r2SCAN predicts that K3Ag3SbAs [R3m] (at 3 GPa) has an average volume per atom of 27 A^3/atom.
HSE06 gives orthorhombic Sn₃GeO₈ [#71] (-1.6% biaxial strain in the (001) plane) a cell length a of 6.124 Å, a unit-cell edge length b of 6.501 Å, a unit cell dimension c of 6.660 Å, a density ρ of 6.973 g/cm^3, an average distance from each atom to its closest neighbor of 1.936 Å and a shortest center-to-vertex distance in the O coordination polyhedron of 1.898 Å.
HSE06 gives trigonal Li₇Ni₂ [#162] a lowest optical phonon frequency at Γ (imaginary shown as negative) of -28.56 1/cm.
HSE06+D3 gives monoclinic C₂H₆Hg [#14] (remark: doubtful) a hole effective mass (harmonic mean over directions) of 2.318 m₀.
PBEsol gives moissanite-6H (SiC) (started as P63mc (form 2)) an average volume per atom of 10 A^3/atom. As measured, it has a volume of 10.36 Å³/atom (6-layer polytype, diffraction).
PBEsol gives Sr3Mo2Se7 [I4/mmm] an average volume per atom of 25 A^3/atom.
r2SCAN gives orthorhombic CdAl₂O₄ [#74] an average electron effective mass of 0.32 m₀.
r2SCAN gives trigonal NiCo₄Pd [#156] (on the lattice of PtCo4Pd) a theoretical band gap Eg of 0.0 eV.
r2SCAN gives trigonal KMnVF₆ [#149] (-3% biaxial strain in the (0001) plane) a net spin moment of 0.8 μ_B/atom.
SevenNet-0 (machine-learned potential) predicts that tetragonal VMn₂Sn [#123] has a lowest optical phonon frequency at Γ (imaginary shown as negative) of 79.33 1/cm.
r2SCAN predicts that trigonal Sc₉Al₃N₂ [#164] (-1.5% biaxial strain in the (0001) plane) has an out-of-plane strain ε⊥ for the (0001) orientation of 0.618 %.
r2SCAN gives rhombohedral Ta₂W₄Mo [#166] (-1.2% uniaxial strain along [0001]) an average transverse strain of 0.405 %.
PET-OMat-S (machine-learned potential) predicts that orthorhombic Cu₂In₃Bi [#42] has a lowest optical phonon frequency at Γ (imaginary shown as negative) of 54.67 1/cm.
rev-vdW-DF2 gives NbSeS [R-3m] a density ρ of 5.492 g/cm^3, an average distance from each atom to its closest neighbor of 2.543 Å, a cell length a of 3.397 Å, a unit cell dimension c of 74.04 Å and a mean distance d_avg of the 6 nearest atoms from the Nb site of 2.544 Å.
r2SCAN+SOC gives fcc NpH₂ (+1.6% biaxial strain in the (001) plane) (remark: not the ground state) a net spin moment of 1.1 μ_B/atom.
PBEsol gives Hf3TiP4 [P3m1] an E_form of -1.3 eV/atom.
PBEsol predicts that tetragonal ErAgS₂ [#109] has an E_form of -1.3 eV/atom.
MS-PBEl predicts that BaSrMnZn2As2O2 [I4mm] has a DOS near EF (about ±0.2 eV) of 0.069 states/eV per atom, an electron spin polarization in an energy window around EF of 27.72 % and a maximum local spin moment of 4.337 Bohr magnetons.
PBEsol gives orthorhombic Mg₂Hg₂S₃Te [#47] an E_form of -0.6 eV/atom.
TM gives RbCd4Bi3 [P4/mmm] an average volume per atom of 31 A^3/atom.
r2SCAN0 predicts that orthorhombic Si₃GeC₄ [#38] (at 6 GPa) has an average volume per atom of 11 A^3/atom.
PBEsol predicts that orthorhombic TiCo₆Al₆ [#71] (+2% biaxial strain in the (001) plane) has a DOS near EF (about ±0.4 eV) of 1.057 states/eV per atom, an electron spin polarization in an energy window around EF of -37.21 %, a maximum local spin moment of 0.836 Bohr magnetons, an elastic strain energy of 8.478 meV/atom and a mean biaxial stress (tension positive) of 5.298 GPa.
r2SCAN predicts that orthorhombic Mg₃HfTi₂Ag₆ [#65] (+2% uniaxial strain along [100]) has an average volume per atom of 18 A^3/atom.
MACE-MPA-0 (machine-learned potential) predicts that cubic TiNi₄Au [#216] has an E_form of -0.3 eV/atom.
r2SCAN+rVV10 predicts that hexagonal Hf₃RhNi₂Al₃ [#189] has an E_form of -0.7 eV/atom.
r2SCAN+rVV10 gives trigonal VSnPt₂S₈ [#156] a theoretical band gap Eg of 0.0 eV.
r2SCAN gives trigonal SrHfP₂O₈ [#164] an average electron effective mass of 0.70 m₀.
HSE06 predicts that cubic CmPt₂ [#227] (at 6 GPa) has a theoretical band gap Eg of 0.0 eV.
MACE-MPA-0 (machine-learned potential) gives SrCd2YTe4 [Imma] (Imma order with 62% unlike pairs) an arithmetic mean of the Voigt and Reuss shear moduli of 15.88 GPa, a Hill-averaged Young's modulus of 41.89 GPa, an ω_max(Γ) of the simulation cell of 141.2 1/cm, an energy difference ΔE with respect to the P2/m ordered configuration of 5.072 meV/atom, a Poisson's ratio from the Hill-averaged bulk and shear moduli of 0.319 and a longitudinal sound velocity vl (polycrystalline) of 3.182 km/s.
r2SCAN-L predicts that cubic YbCu₂ [#227] has an average volume per atom of 16 A^3/atom. In the lab, YbCu2 (Imma) shows a volume of 18.22 Å³/atom (diffraction).
r2SCAN+rVV10 gives monoclinic Sn₃Ge₃Se₂Te₄ [#8] a cell length a of 21.99 Å, a unit-cell edge length b of 4.239 Å, a unit cell dimension c of 7.672 Å, a density ρ of 6.093 g/cm^3, an average distance from each atom to its closest neighbor of 2.841 Å and a β (conventional cell) of 108.8 deg.
PBEsol predicts that trigonal LaZrNbO₆ [#163] (on the lattice of LaTiNbO6) has a ΘD (elastic) of 419.9 K.